First-principles data

| Formula | Symmetry | Case | measured | Method | Remark | Result |
|---|---|---|---|---|---|---|
| BaLiTeF | #129 | (100)-oriented surface, 8.9 Å film | - | DFT (PBE) | - | calculated E<sub>g</sub> 1.97 eV |
| TlGaSSe | - | sheet | - | DFT (r2SCAN) | doubtful | E<sub>vac</sub> − E<sub>VBM</sub> 5.24 eV |
| Ti<sub>3</sub>Se<sub>4</sub>Te<sub>2</sub> | #164 | P-for-Te substitution, 1 in 8 | - | PBE+D3(BJ) | - | substitutional energy 0.52 eV |
| B2 nickel monoaluminide | #221 | (110)-oriented surface, 6.1 Å film | work function = 4.81 eV (CsCl structure (B2), (110) face, photoemission low-energy cutoff) | DFT (PBE) | - | vacuum work function 4.72 eV |